Computed values

CdP2 in Pna21, Ga substituting for P (site 2 of 2), 1 in 16 by r2SCAN0 → calculated widest gap near the Fermi level 1.688 eV, calculated gap between filled and empty levels 1.688 eV; vs observed: undoped CdP2 (P43212): band gap = 2.02 eV (single crystal, 293 K)
ZnN2F2 in C2/m, no. 12, gallium substituting for zinc, 1/7 substitution by DFT (LDA) → calculated widest gap near the Fermi level 4.291 eV, calculated gap between filled and empty levels 0.000 eV
In3Al4As5Sb2 in Cm, no. 8 by hybrid DFT (HSE06) → calculated widest gap near the Fermi level 0.947 eV, calculated gap between filled and empty levels 0.947 eV
sodium silver indium chloride NaAg2InCl6 in R3, no. 146 by r2SCAN+D3(BJ) → calculated widest gap near the Fermi level 2.518 eV, calculated gap between filled and empty levels 2.518 eV
scheelite-type hafnium germanate, strontium substituting for hafnium, 1/4 substitution by HSEsol → calculated widest gap near the Fermi level 4.670 eV, calculated gap between filled and empty levels 0.482 eV, net spin moment of the cell 2 μB, largest spin moment on one atom 0.377 μB
MgZnGe3O8 in Cm, Sb substituting for Ge (site 1 of 2), 8.33% Sb by DFT (LDA) → calculated widest gap near the Fermi level 2.355 eV, calculated gap between filled and empty levels 0.000 eV
In2Ga2SSe3 in P3m1, no. 156, neutral vacancy on the selenium sublattice (site 5 of 6), calculated in a cell of 48 atoms by HSE06+D3(BJ) → calculated widest gap near the Fermi level 1.019 eV, calculated gap between filled and empty levels 1.019 eV
PbCdBr2I2 in C2/m, neutral Pb vacancy, 36-atom cell by B3PW91 → calculated widest gap near the Fermi level 3.007 eV, net spin moment of the cell 2 μB, largest spin moment on one atom 0.142 μB
Sn3PtS7Te in R3m, no. 160 by DFT-PBEsol → calculated widest gap near the Fermi level 0.316 eV, calculated gap between filled and empty levels 0.316 eV
AgZn2AlO4 in I-42m, Pb substituting for Al, 1 in 4 by mTASK (remark: doubtful) → calculated widest gap near the Fermi level 0.907 eV
SnSi6C7 in R3, no. 146 by hybrid DFT (HSE06) → calculated widest gap near the Fermi level 2.355 eV, calculated gap between filled and empty levels 2.355 eV
SrAl2S4 (strontium thioaluminate) in Cccm, no. 66, zinc substituting for aluminum, 1/12 substitution by hybrid DFT (HSE06) → calculated widest gap near the Fermi level 4.581 eV, calculated gap between filled and empty levels 0.000 eV
HP2-silicon(IV) sulfide by hybrid DFT (HSE06) → calculated widest gap near the Fermi level 3.860 eV, calculated gap between filled and empty levels 3.860 eV
Ba3HfTi2O9 in P-3m1, Ga substituting for Ti, 1 in 6 by hybrid DFT (HSE06) → calculated widest gap near the Fermi level 3.765 eV, calculated gap between filled and empty levels 0.000 eV, largest spin moment on one atom 0.065 μB
ordered PbSe0.5Te0.5 in I41/amd, no. 141, neutral vacancy on the lead sublattice, calculated in a cell of 32 atoms by hybrid DFT (HSE06) (remark: doubtful: the moment doesn't fit the electron count, so bands are partly filled on this k-mesh) → calculated widest gap near the Fermi level 0.746 eV, calculated gap between filled and empty levels 0.000 eV, net spin moment of the cell 0.750 μB, largest spin moment on one atom 0.171 μB; vs observed: undoped PbSe0.5Te0.5 (alloy, Fm-3m): band gap = 0.3 eV (300 K, optical gap)
zinc blende gallium(III) antimonide in F-43m, no. 216, chlorine substituting for antimony, 1/16 substitution by hybrid DFT (HSE06) → calculated widest gap near the Fermi level 0.319 eV, calculated gap between filled and empty levels 0.000 eV; vs observed: undoped GaSb (sphalerite, F-43m): band gap = 0.7 eV